First-principles data

Calculations on a (001)-oriented YTcRu surface in Cmcm with DFT-r2SCAN yield a vacuum work function of 2.6 eV. With DFT-r2SCAN, we obtain for thallium metaborate in R$\bar{3}$c a calculated density of 6.56 g/cc, an energy relative to competing phases of 41 meV atom⁻¹ and an E$_{coh}$ of 5.42 eV/atom. With r2SCAN's bands fitted to HSE06's (with spin-orbit coupling), we obtain for Au$_{3}$TaTe$_{4}$ in P$\bar{4}$3m (temperature: 600, bands: hse06, carriers: holes, doping: 19) an E$_{g}$ of the adopted band structure in HSE06 with spin-orbit interaction of 1.66 eV. Measurements on InBO3 (R-3c) find a band gap of 5.3 eV (calcite type, powder). Calculations on calcite-type indium borate with DFT-HSE06 yield a calculated minimum vertical gap between the valence and conduction bands of 5.19 eV and a calculated energy gap including spin-orbit interaction of 4.70 eV. Calculations on Li$_{3}$Be$_{3}$As$_{2}$P in Cmme with DFT-HSE06 yield a calculated band gap of 1.6 eV. With DFT-r2SCAN, we obtain for Fe6GaSi in R-3m a max. atomic moment of 2.65 μB, a μ_0M_s of 1.80 T, a magnitude of the spin polarisation P at the Fermi energy of 49 % and a lowest energy among non-FM spin configurations, referenced to FM of 26 meV per magnetic atom. As measured, Zn3V2O8 (Cmce) has a bulk modulus of 120 GPa (kagome staircase, orthorhombic, XRD under pressure). With DFT-r2SCAN, we obtain for α-zinc orthovanadate a bulk elastic modulus of 131 GPa. With DFT-HSE06, we obtain for ordered Ta$_{0.5}$Nb$_{1.5}$O$_{3}$ in R$\bar{3}$ a formation enthalpy of -2.5 eV/atom. Calculations on MgZr$_{2}$N$_{3}$ in I4/mmm (spin-orbit: if heavy) with DFT-r2SCAN yield a ρ$_{ph}$(300 K) along the most conductive axis of 17.04 μΩ·cm, a resistivity anisotropy ρ$_{max}$/ρ$_{min}$ of 1.66, a Ziman resistivity ρ$_{e}$-ph at T = 77 K (r²SCAN plus SOC correction, if any) of 1.44 μΩ·cm, a relative increase in electron-phonon resistivity with temperature at room temperature in r²SCAN (spin-orbit correction included, if any) of 0.455 % per K, an electron transport relaxation time τ$_{tr}$ at room temperature (Drude model, r2SCAN, incl. any SOC correction) of 8.6 fs and a plasma frequency ω$_{p}$ (r²SCAN, with any spin-orbit correction) of 5.39 eV. Calculations on ScMgSb in P4/nmm with DFT-r2SCAN yield an atomic volume of 23 Å³/atom. Calculations on MgZn3O4 in R3m (temperature: 300, grain: 20) with Boltzmann equation in PET-MAD, on a structure that the potential relaxed and DFT didn't yield a relative weight of the Wigner coherence term in κ$_{lat}$ at room temperature (BTE with an ML interatomic potential) of 0.94 %, a fraction of the scattering of heat-carrying phonons arising from four-phonon (4ph) processes at room temperature in a Boltzmann transport calculation with a machine learning interatomic potential (MLIP) of 9.5 %, a phonon MFP at 50% of cumulative κ$_{L}$ at room temperature from the Boltzmann transport equation with an MLIP of 85.1 nm, a lattice thermal conductivity along the a axis at room temperature from the Boltzmann transport equation with a machine learning interatomic potential of 41.96 W/m-K, a lattice thermal conductivity κ$_{b}$ at room temperature from BTE calculations with an ML potential of 41.96 W/m-K and a lattice thermal conductivity along the c axis at room temperature (BTE, MLIP) of 24.77 W/m-K. Calculations on Li2ZnGa in P-43m with DFT-r2SCAN yield a bulk elastic modulus of 46 GPa. Calculations on Cu2HgSiTeS3 in Cm with derived from AMSET without the carriers' screening of phonons (r2SCAN's bands fitted to HSE06's, with spin-orbit coupling), and from the phonons' Boltzmann equation (r2SCAN) yield a ZT at optimal n-type doping (T = 300 K, calculated κ$_{L}$) of 0.12. With DFT-r2SCAN, we obtain for TiAl$_{4}$C$_{4}$ in P$\bar{3}$m1 a modulus of elasticity in shear of 126 GPa and a Young's modulus E of 310 GPa. Calculations on CaCuOI$_{2}$ in P$\bar{3}$m1 with r2SCAN+rVV10 yield a calculated density of 4.90 g/cc, an energy relative to competing phases of 266 meV atom⁻¹ and an E$_{coh}$ of 3.59 eV/atom. Calculations on VB$_{2}$AsO$_{8}$ in P$\bar{4}$ with DFT-r2SCAN yield a calculated density of 3.11 g/cc, an energy relative to competing phases of 16 meV atom⁻¹ and an E$_{coh}$ of 5.66 eV/atom. Calculations on YAg in Cmcm with G0W0@r2SCAN yield a hot-electron lifetime at 2 eV (G0W0) of 3.1 fs, an electron λ$_{inel}$ (2 eV, G₀W₀) of 1.2 nm, an electron λ$_{inel}$ (5 eV, G₀W₀) of 0.3 nm, a G0W0 hole lifetime at 2 eV of 2.7 fs and an inelastic mean free path (IMFP) of 2 eV holes from G₀W₀ of 1.4 nm. Calculations on BiMg$_{2}$VO$_{6}$ in Pnma with r2SCAN+rVV10 yield a formation enthalpy of -2.5 eV/atom. With DFT-r2SCAN, we obtain for MgZn$_{2}$O$_{3}$ in R3m (temperature: 300) a c-axis lattice thermal conductivity at room temperature from the Boltzmann transport equation with r2SCAN of 24.08 W/m-K. With DFT-r2SCAN, we obtain for Zr$_{2}$Ga in I4/mcm a magnetization M of 0.0 μB/atom. With r2SCAN+U+rVV10, we obtain for a (0001)-oriented CdCl2-type manganese(II) chloride surface an ionization potential of 7.3 eV. Measurements on Y2W3O12 (Pbcn) find a formation enthalpy of -4740 kJ/mol. Calculations on orthorhombic yttrium tungstate in Pbcn with r2SCAN+rVV10 yield a formation enthalpy of -2.8 eV/atom. With DFT-r2SCAN, we obtain for Pb$_{6}$TiO$_{8}$ in P2$_{1}$/c an atomic volume of 20 Å³/atom. With r2SCAN+rVV10, we obtain for PdGeSe in P2$_{1}$3 a formation enthalpy of -0.4 eV/atom. With HSE06+D3, we obtain for Cs$_{6}$GaSb$_{3}$ in P6$_{3}$/mmc a formation enthalpy of -0.5 eV/atom. With DFT-r2SCAN, we obtain for CaZn2Al2Ge2 in P-3m1 an atomic volume of 20 Å³/atom. With DFT-r2SCAN, we obtain for TiV$_{4}$WSi$_{2}$ in Pm a calculated density of 7.55 g/cc, an E$_{coh}$ of 5.52 eV/atom and an electronic DOS g(E$_{F}$) of 1.096 per eV per atom. In the lab, MgMoO4 (C2/m) shows a refractive index of 1.82 (powder, at 589 nm, least principal value, grain immersion in white light). With HSE06, of the electrons alone, at long wavelengths, we obtain for wolframite-type MgMoO4 in P2/c an optical birefringence of 0.219 and a real part of the refractive index of 2.043. With DFT-r2SCAN, we obtain for Pt2Si in I4/mmm an intermediate-to-maximum principal plasma frequency ratio of 0.66, a solar-weighted absorptance of a planar surface of 33 %, a luminous transmittance in daylight (200 nm film) of 0.00 %, a Q$_{LSP}$ (−ε′/ε″) at 555 nm of 0.36, an optical reflectance for 555 nm light of 61 % and an absolute reflectance anisotropy between polarizations at 555 nm of 16 points. With DFT-r2SCAN, we obtain for K$_{2}$NaAsSeS$_{3}$ in Cm an atomic volume of 27 Å³/atom. Calculations on NaGeB6 in Imma with DFT-r2SCAN yield an atomic volume of 10 Å³/atom. With r2SCAN+rVV10, we obtain for aluminum monosulfide in R$\bar{3}$m (temperature: 300) a LTC in the direction of easiest heat flow at room temperature from the phonon Boltzmann equation at the r2SCAN level of 43.85 W/m-K, a directionally averaged lattice thermal conductivity κ$_{l}$ at room temperature for a monoisotopic composition (Peierls–Boltzmann equation, r2SCAN) of 30.66 W/m-K, a four-phonon scattering rate of heat-carrying phonons normalized to their total rate at room temperature (Boltzmann equation, r2SCAN functional) of 9.2 %, a phonon mean-free-path at a normalised accumulated thermal conductivity of 0.5 at room temperature (Peierls–Boltzmann equation, r²SCAN) of 88.4 nm, a r2SCAN-BTE κ$_{l}$ ∥ a at room temperature of 43.85 W/m-K and a r2SCAN lattice thermal conductivity κ$_{L}$ in the b direction at room temperature from the phonon Boltzmann equation of 43.85 W/m-K.